Simulation summary

DFT (PBE) predicts that wurtzite TeZn has a volume of 29.5 Å³ per atom. Experimentally, it has a volume of 27.59 Å³/atom (diffraction). r2SCAN meta-GGA gives As3RbZn4 [P4/mmm] (-0.75% biaxial strain in the (001) plane) a volume of 22.2 Å³ per atom. In the lab, unstrained As3RbZn4 (P4/mmm) shows a volume of 22.52 Å³/atom (200 K, diffraction).